Computed values

* Rh2MnGa (#225): DFT (r2SCAN) maximum magnetic moment on an individual atom 3.86 μ_B, magnetisation μ_0M 0.00 T, absolute value of the spin polarization at E_F 0.00 %, magnetic energy difference ΔE = E_other − E_FM (lowest-energy other order) -31 meV per magnetic atom
* VP4 (C2/c): HSEsol maximum magnetic moment on an individual atom 1.82 μ_B, magnetisation μ_0M 0.00 T
* Zr32IrTe31 (#8): DFT (r2SCAN) (remark: the magnetic order is undecided) maximum magnetic moment on an individual atom 0.05 μ_B, magnetisation μ_0M 0.00 T, absolute value of the spin polarization at E_F 9 %, magnetic energy difference ΔE = E_other − E_FM (lowest-energy other order) 1 meV per magnetic atom
* ScTi2N2 (#164): DFT (r2SCAN) maximum magnetic moment on an individual atom 0.29 μ_B, magnetisation μ_0M 0.00 T, absolute value of the spin polarization at E_F 0.00 %, magnetic energy difference ΔE = E_other − E_FM (lowest-energy other order) -7.5 meV per magnetic atom
* Ag8Cu8Zn7ZrSn8Se32 (I-4): r2SCAN+rVV10 maximum magnetic moment on an individual atom 0.28 μ_B, magnetisation μ_0M 0.00 T, absolute value of the spin polarization at E_F 0.00 %, magnetic energy difference ΔE = E_other − E_FM (lowest-energy other order) -5 meV per magnetic atom
* FeAl15Sb12As4 (#160): r2SCAN+rVV10 maximum magnetic moment on an individual atom 3.47 μ_B, magnetisation μ_0M 0.00 T, magnetic energy difference ΔE = E_other − E_FM (lowest-energy other order) -21 meV per magnetic atom
* GdNi(SO4)(OH)3 (Pnma): r2SCAN+U (remark: the magnetic order is undecided) maximum magnetic moment on an individual atom 6.88 μ_B, magnetisation μ_0M 0.00 T, magnetic energy difference ΔE = E_other − E_FM (lowest-energy other order) -4 meV per magnetic atom
* La4NiMnTi2O12 (#2): r2SCAN+U maximum magnetic moment on an individual atom 4.15 μ_B, magnetisation μ_0M 0.00 T, magnetic energy difference ΔE = E_other − E_FM (lowest-energy other order) -4 meV per magnetic atom
* Sc15W16MoN48 (#1): DFT (r2SCAN) maximum magnetic moment on an individual atom 1.33 μ_B, magnetisation μ_0M 0.00 T, magnetic energy difference ΔE = E_other − E_FM (lowest-energy other order) -3 meV per magnetic atom
* Ca2NiTeO6 (#14): r2SCAN+U+rVV10 maximum magnetic moment on an individual atom 1.71 μ_B, magnetisation μ_0M 0.00 T, magnetic energy difference ΔE = E_other − E_FM (lowest-energy other order) -6 meV per magnetic atom
* GdB2O4F (#14): DFT (r2SCAN) maximum magnetic moment on an individual atom 6.84 μ_B, magnetisation μ_0M 0.00 T, magnetic energy difference ΔE = E_other − E_FM (lowest-energy other order) -1 meV per magnetic atom
* K8Li8Pb7AlF48 (#149): DFT (r2SCAN) (remark: the magnetic order is undecided) maximum magnetic moment on an individual atom 0.16 μ_B, magnetisation μ_0M 0.01 T, magnetic energy difference ΔE = E_other − E_FM (lowest-energy other order) 0.0 meV per magnetic atom
* CaIr2O6 (#162): hybrid DFT (HSE06) (remark: the magnetic order is undecided) maximum magnetic moment on an individual atom 0.81 μ_B, magnetisation μ_0M 0.00 T, magnetic energy difference ΔE = E_other − E_FM (lowest-energy other order) -11 meV per magnetic atom
* V5GeSi2 (#69): DFT (r2SCAN) (remark: the magnetic order is undecided) maximum magnetic moment on an individual atom 0.36 μ_B, magnetisation μ_0M 0.00 T, absolute value of the spin polarization at E_F 0.00 %, magnetic energy difference ΔE = E_other − E_FM (lowest-energy other order) -1 meV per magnetic atom
* Ca12Fe8HfZr7Si4O48 (#2): r2SCAN+U maximum magnetic moment on an individual atom 3.78 μ_B, magnetisation μ_0M 0.00 T, magnetic energy difference ΔE = E_other − E_FM (lowest-energy other order) -14 meV per magnetic atom
* Ba2Nd2Fe4O11 (#65): r2SCAN+U (remark: 4f moments left out) maximum magnetic moment on an individual atom 3.83 μ_B, magnetisation μ_0M 0.00 T, magnetic energy difference ΔE = E_other − E_FM (lowest-energy other order) -294 meV per magnetic atom
* Fe3Pb2 (#166): DFT (r2SCAN) maximum magnetic moment on an individual atom 2.77 μ_B, magnetisation μ_0M 1.02 T, absolute value of the spin polarization at E_F 41 %, magnetic energy difference ΔE = E_other − E_FM (lowest-energy other order) 36 meV per magnetic atom
* Sc2CoIn (Fm-3m): DFT (r2SCAN) maximum magnetic moment on an individual atom 1.79 μ_B, magnetisation μ_0M 0.00 T, absolute value of the spin polarization at E_F 0.00 %, magnetic energy difference ΔE = E_other − E_FM (lowest-energy other order) -19 meV per magnetic atom
* Ti7Bi (I4/mmm): r2SCAN+rVV10 maximum magnetic moment on an individual atom 1.20 μ_B, magnetisation μ_0M 0.00 T, absolute value of the spin polarization at E_F 0.00 %, magnetic energy difference ΔE = E_other − E_FM (lowest-energy other order) -54 meV per magnetic atom
* GaTa4Te4Se4 (#216): DFT (r2SCAN) maximum magnetic moment on an individual atom 0.14 μ_B, magnetisation μ_0M 0.03 T, absolute value of the spin polarization at E_F 82 %, magnetic energy difference ΔE = E_other − E_FM (lowest-energy other order) 4 meV per magnetic atom
* MgMnBi (#11): DFT (r2SCAN) maximum magnetic moment on an individual atom 3.92 μ_B, magnetisation μ_0M 0.00 T, absolute value of the spin polarization at E_F 0.00 %, magnetic energy difference ΔE = E_other − E_FM (lowest-energy other order) -8 meV per magnetic atom
* Cs2Cu3NiF10 (#2): r2SCAN+U maximum magnetic moment on an individual atom 1.73 μ_B, magnetisation μ_0M 0.05 T, magnetic energy difference ΔE = E_other − E_FM (lowest-energy other order) -19 meV per magnetic atom
* Mn13Al4Ge2Sb2O28 (#12): r2SCAN+U (remark: the magnetic order is undecided) maximum magnetic moment on an individual atom 4.31 μ_B, magnetisation μ_0M 0.10 T, magnetic energy difference ΔE = E_other − E_FM (lowest-energy other order) -45 meV per magnetic atom
* C1b MnAuSn: DFT (r2SCAN) maximum magnetic moment on an individual atom 4.25 μ_B, magnetisation μ_0M 0.77 T, absolute value of the spin polarization at E_F 24 %, magnetic energy difference ΔE = E_other − E_FM (lowest-energy other order) 112 meV per magnetic atom; vs experiment: ordered moment 3.8 μB (for Mn), saturation moment per atom 1.267 μB (saturation magnetisation)
* Fe2CrGe (#225): DFT (r2SCAN) maximum magnetic moment on an individual atom 2.18 μ_B, magnetisation μ_0M 0.00 T, absolute value of the spin polarization at E_F 0.00 %, magnetic energy difference ΔE = E_other − E_FM (lowest-energy other order) -141 meV per magnetic atom
* Co7Ga3 (#12): DFT (r2SCAN) maximum magnetic moment on an individual atom 2.19 μ_B, magnetisation μ_0M 1.09 T, absolute value of the spin polarization at E_F 32 %, magnetic energy difference ΔE = E_other − E_FM (lowest-energy other order) 35 meV per magnetic atom
* MgNi2F6 (#162): DFT (r2SCAN) maximum magnetic moment on an individual atom 1.72 μ_B, magnetisation μ_0M 0.48 T, magnetic energy difference ΔE = E_other − E_FM (lowest-energy other order) 5 meV per magnetic atom
* Ca2Nd2NiMnO8 (#4): DFT (r2SCAN) (remark: 4f moments left out; the magnetic order is undecided) maximum magnetic moment on an individual atom 2.56 μ_B, magnetisation μ_0M 0.00 T, magnetic energy difference ΔE = E_other − E_FM (lowest-energy other order) 0.0 meV per magnetic atom
* AgFeMo2O8 (#13): r2SCAN+rVV10 maximum magnetic moment on an individual atom 3.79 μ_B, magnetisation μ_0M 0.00 T, magnetic energy difference ΔE = E_other − E_FM (lowest-energy other order) -8 meV per magnetic atom
* SrCu2O3 (#65): DFT (r2SCAN) maximum magnetic moment on an individual atom 0.51 μ_B, magnetisation μ_0M 0.00 T, magnetic energy difference ΔE = E_other − E_FM (lowest-energy other order) -105 meV per magnetic atom
* Co24Ni5 (#217): DFT (r2SCAN) maximum magnetic moment on an individual atom 1.97 μ_B, magnetisation μ_0M 1.74 T, absolute value of the spin polarization at E_F 76 %, magnetic energy difference ΔE = E_other − E_FM (lowest-energy other order) 182 meV per magnetic atom
* Ba4Sn11RuO16 (P1): DFT (r2SCAN) maximum magnetic moment on an individual atom 1.19 μ_B, magnetisation μ_0M 0.00 T, magnetic energy difference ΔE = E_other − E_FM (lowest-energy other order) -4 meV per magnetic atom